Calculated properties

Q: What does r²SCAN+rVV10 give for GaN (P-6m2)?
A: The volume is 13.1 Å³/atom.
Experimentally, GaN (P63mc) has a volume of 11.52 Å³/atom (diffraction).

Task: estimate the PBE result for tetragonal ordered YSc0.5In0.5N2 (I4/mmm).
Answer: volume 13.6 Å³/atom

Q: What does PBEsol give for TaAl (Cmmm)?
A: The volume is 16.4 Å³/atom.

Task: estimate the rigid-ion Morse (force field) result for GeSi2O6 (C2) (-2.4% biaxial strain in the (001) plane).
Answer: volume 13.2 Å³/atom

Q: What does PBE give for marcasite-type iron diphosphide (Pnnm)?
A: The volume is 12.8 Å³/atom.

Q: What does PBE give for Y3CoB7 (Cmcm)?
A: The volume is 11.3 Å³/atom.

Task: estimate the PBEsol result for C15 Zn2Zr (Fd-3m).
Answer: volume 16.2 Å³/atom
In experiments on Zn2Zr (Fd-3m), the volume is 16.86 Å³/atom (diffraction).

Q: What does r²SCAN+rVV10 give for 1T-titanium(IV) selenide?
A: The volume is 22.1 Å³/atom.
In experiments on TiSe2 (P-3m1), the volume is 21.60 Å³/atom (diffraction).

Q: What does PBE+D3(BJ) give for trigonal ordered In0.25Ga0.75S (P3m1)?
A: The volume is 22.7 Å³/atom.

Task: estimate the PET-OMat-S (machine-learned potential) result for L10 PdPt.
Answer: volume 15.4 Å³/atom

Q: What does PET-OMat-S (machine-learned potential) give for monoclinic ordered W0.5Mo0.5Si2 (P2)?
A: The volume is 13.6 Å³/atom.

Q: What does PET-OMat-S (machine-learned potential) give for hexagonal ruthenium monosilicide (P63/mmc)?
A: The volume is 14.3 Å³/atom.